First-principles data

1. CaO3 in Aea2: LDA calculated bandgap energy 2.28 eV
2. LiNbO3-type zinc metatitanate in R3c, -1.5% axial strain in the [0001] direction: TPSSh calculated bandgap energy 3.95 eV [observed: unstrained ZnTiO3 (R-3): band gap = 3.1 eV]
3. ordered Sn$_{0.5}$Si$_{0.5}$ in Amm2: HSE06 calculated bandgap energy 0.62 eV
4. Cu$_2$GeO$_2$ in C2/c: HSE06 calculated bandgap energy 2.25 eV
5. Sc6Al2CN in Fm-3m, -2.4% uniaxial strain along [111]: HSE06 calculated bandgap energy 0.00 eV
6. Ca$_3$Al$_2$Te$_6$ in R3, -2% (0001) biaxial strain: DD-RSH-CAM calculated bandgap energy 2.01 eV
7. Mg$_4$ScAg$_3$ in Im$\bar{3}$m: SCAN calculated bandgap energy 0.00 eV
8. ordered Sn$_{0.25}$Ge$_{0.75}$Se$_{0.75}$Te$_{0.25}$ in Pm, -2.4% (001) biaxial strain: LC-ωPBE calculated bandgap energy 4.02 eV
9. Sn$_6$SSe$_3$Te$_2$ in Pmm2, in the unit cell of Pb$_6$SSe$_3$Te$_2$: HSE06 calculated bandgap energy 0.17 eV
10. Ge2Si3 in Imm2: HSE06 calculated bandgap energy 0.93 eV
11. V6AgNi in Pm-3: HSE12 calculated bandgap energy 0.00 eV
12. ordered RbLiMg$_{0.5}$Zn$_{0.5}$Se$_2$ in C222: optB86b-vdW calculated bandgap energy 2.17 eV
13. LiAgC$_2$ in P$\bar{6}$m2: HSE06 calculated bandgap energy 2.42 eV
14. Ti$_2$AlN in P6$_3$/mmc: optB86b-vdW calculated bandgap energy 0.00 eV [observed: band gap = 0 eV (MAX phase, a metal, no gap)]
15. Rb2SeCl6 in Fm-3m, on the lattice of Rb2SnCl6: r2SCAN calculated bandgap energy 2.73 eV
16. CaCuGeH in P4/nmm: BEEF-vdW calculated bandgap energy 0.00 eV
17. Ni$_5$AsTe$_2$ in I4/mmm: LDA calculated bandgap energy 0.00 eV
18. Ge3SnO6 in R-3: HSE06 calculated bandgap energy 2.02 eV
19. LiAgS in Cmme: HSE06 calculated bandgap energy 2.72 eV
20. strontium metatantalate (SrTa$_2$O$_6$) in P$\bar{3}$1m: r2SCAN calculated bandgap energy 4.89 eV [observed: SrTa2O6 (Pnma): band gap = 4.4 eV (powder, diffuse-reflection absorption spectroscopy)]
21. ordered In$_{0.5}$Al$_{0.5}$Sb in P$\bar{4}$m2, 2 GPa: r2SCAN calculated bandgap energy 1.08 eV
22. CsRb3Sr2Ca2As4 in Fmm2, at 1 GPa: r²SCAN0 calculated bandgap energy 2.75 eV
23. CdGa$_4$P$_4$Se in R3m, +1% axial strain in the [0001] direction: r²SCAN+SOC calculated bandgap energy 1.54 eV
24. CaRh$_3$SnGe in P$\bar{6}$m2: HSE06 calculated bandgap energy 0.00 eV